{"formula": "In4PAsSb2", "sg": "P-4m2", "xc": "HSE", "theoretical widest gap near the Fermi level [eV]": 0.257, "theoretical gap between filled and empty levels [eV]": 0.257}
{"formula": "ZnK2F4", "sg": "I4/mmm", "case": "point defect S_F (6-fold site), 1-in-20 replacement", "xc": "r²SCANh", "theoretical widest gap near the Fermi level [eV]": 3.487, "theoretical gap between filled and empty levels [eV]": 1.781, "net spin moment of the cell [μB]": 1, "largest spin moment on one atom [μB]": 0.613}
{"formula": "Al2In6P5As3", "sg": "P1", "xc": "r²SCAN", "theoretical widest gap near the Fermi level [eV]": 1.123, "theoretical gap between filled and empty levels [eV]": 1.123}
{"formula": "Ga2SSe2", "sg": "Cm", "xc": "GW (G0W0@r²SCAN)", "theoretical widest gap near the Fermi level [eV]": 1.925, "theoretical gap between filled and empty levels [eV]": 1.925}
{"formula": "CrLiRbO4", "sg": "P31c", "case": "point defect F_O (5-fold site), 12.5% F doping", "xc": "MS0", "remark": "doubtful: the run may have ended in a false, metastable or unconverged electronic or spin state", "theoretical widest gap near the Fermi level [eV]": 2.318, "theoretical gap between filled and empty levels [eV]": 0.000}
{"formula": "AlKC2O6", "sg": "R-3", "case": "neutral point defect O_i, periodic cell with 40 atoms", "xc": "HSE", "theoretical widest gap near the Fermi level [eV]": 6.454, "theoretical gap between filled and empty levels [eV]": 6.454}
{"formula": "ScGaAl2N4", "sg": "Cmmm", "xc": "HSE", "theoretical widest gap near the Fermi level [eV]": 3.472, "theoretical gap between filled and empty levels [eV]": 3.472}
{"formula": "Mg3BN3", "sg": "P4/mmm", "xc": "HSE12", "theoretical widest gap near the Fermi level [eV]": 1.719, "theoretical gap between filled and empty levels [eV]": 1.719}
{"formula": "SrNi2ZnF8", "sg": "Cmmm", "case": "H substituting for F (next to 2 Ni and 1 Zn), 1 in 32", "xc": "DSH", "theoretical widest gap near the Fermi level [eV]": 8.538, "theoretical gap between filled and empty levels [eV]": 8.538, "net spin moment of the cell [μB]": 16, "largest spin moment on one atom [μB]": 1.879}
{"formula": "Sr2CrNbO6", "sg": "C2/m", "xc": "N12", "remark": "not the ground state", "theoretical widest gap near the Fermi level [eV]": 0.681, "theoretical gap between filled and empty levels [eV]": 0.681, "experiment": "Sr2CrNbO6 (Fm-3m): band gap = 2.36 eV (diffuse reflectance)"}
{"formula": "Zn4SSe2Te", "sg": "Amm2", "xc": "r²SCAN+D4", "theoretical widest gap near the Fermi level [eV]": 1.148, "theoretical gap between filled and empty levels [eV]": 1.148}
{"formula": "LaH2I", "sg": "P-3m1", "case": "Y substituting for La, 12.5% Y", "xc": "DD-r²SCANH", "theoretical widest gap near the Fermi level [eV]": 3.567, "theoretical gap between filled and empty levels [eV]": 3.567}